DFT results

- orthorhombic Co2GaSn3 (Fmm2): PET-OMat-S (machine-learned potential) mean atomic volume 17.5 Å³ per atom
- cubic BeTe (beryllium telluride) (F-43m): MACE-MPA-0 (machine-learned potential) mean atomic volume 23.2 Å³ per atom
- orthorhombic Ru2PtGa3 (Cmmm): MACE-MPA-0 (machine-learned potential) mean atomic volume 14.2 Å³ per atom
- monoclinic Si3Ge2Sn (Cm): HSE06 mean atomic volume 23.1 Å³ per atom
- monoclinic PdSeO3 (palladium selenite) (P21/m): r2SCAN+rVV10 mean atomic volume 14.9 Å³ per atom [experimental value: volume = 15.14 Å³/atom (193 K, diffraction)]
- monoclinic Ti4Ta2MoWAl16 (Pm): PBEsol (remark: doubtful: the cells may differ in a second way, such as a distortion that only some of them made, so their differences needn't come from the stated change) mean atomic volume 15.5 Å³ per atom
- orthorhombic HgSe (mercuric selenide) (Pmn21): PET-OMat-S (machine-learned potential) mean atomic volume 28.7 Å³ per atom [experimental value: HgSe (F-43m): volume = 28.07 Å³/atom (diffraction)]
- orthorhombic Rb2KAs (Cmcm): SG4 mean atomic volume 40.2 Å³ per atom